First-principles data

Within HSE06@PBE, SnGeSeTe [Pmn2_1, orthorhombic] (+0.75% uniaxial strain along [100]) is found to have a computed band gap of 0.67 eV.

Within MACE-MPA-0 (machine-learned potential), PdMg2Zn [P4/mmm, tetragonal] (remark: without LO-TO splitting) is found to have a highest zone-center phonon frequency of 258 cm-1.

α-Mg3Bi2 was studied in DFT (PBEsol) (remark: doubtful), where its shear modulus (Hill average) equals 16.05 GPa, its Young's modulus (Hill average) equals 42.36 GPa, its elastic constant C11 equals 62.47 GPa, its elastic constant C12 equals 33.85 GPa, its elastic constant C13 equals 21.94 GPa and its elastic constant C33 equals 72.33 GPa. In experiments on it, the shear modulus is 13.4 GPa (resonant ultrasound spectroscopy) and the Young's modulus is 36 GPa (by resonant ultrasound spectroscopy).

Within RPBE, Mn3S4 [Fd-3m] (remark: not the ground state) is found to have a density of states within about 0.4 eV of the Fermi level of 0.667 states/eV per atom, a spin polarisation near the Fermi level of 28.38 % and a largest spin moment on one atom of 4.053 μB.

ScGa3B4O12 [R32, rhombohedral] was studied in HSE06 hybrid DFT, where its computed band gap equals 5.60 eV.

sinoite (Si2N2O) (-1.2% uniaxial strain along [010]) was studied in DFT (PBE) (remark: without LO-TO splitting), where its highest zone-center phonon frequency equals 1038 cm-1.

Within DFT (PBEsol), Ni3Cu3Sn2 [Pm] (+1.5% uniaxial strain along [001]) is found to have a density of states within about 0.2 eV of the Fermi level of 0.511 states/eV per atom, an energy relative to the unstrained cell of 1.266 meV/atom and a uniaxial stress, positive in tension of 2.014 GPa.

MnRu3 [R-3m, rhombohedral] (on the lattice of MnFe3) was studied in r2SCAN meta-GGA, where its density of states within about 0.2 eV of the Fermi level equals 1.233 states/eV per atom, its mean Fermi velocity equals 4.011 10⁵ m/s, its spin polarisation near the Fermi level equals 11.18 % and its largest spin moment on one atom equals 2.816 μB.

Within DFT-LDA, Ga3Te2S [P-3m1, trigonal] (P-3m1 order with 17% unlike pairs) (remark: doubtful: it includes the strain energy of another functional's geometry) is found to have a formation energy of -0.27 eV/atom.

Within BLYP, Ta4MoC5 [R-3m, rhombohedral] (-1.5% biaxial strain in the (10-10) plane) is found to have a density of states within about 0.2 eV of the Fermi level of 0.363 states/eV per atom.

cubic perovskite RbNbO3 was studied in DFT (PBEsol), where its bulk modulus equals 188 GPa.

Ga2AlAs3 [I-4m2, tetragonal] (+3% uniaxial strain along [110]) was studied in GFN1-xTB (tight binding), where its energy relative to the unstrained cell equals 3.697 meV/atom and its uniaxial stress, positive in tension equals 1.737 GPa.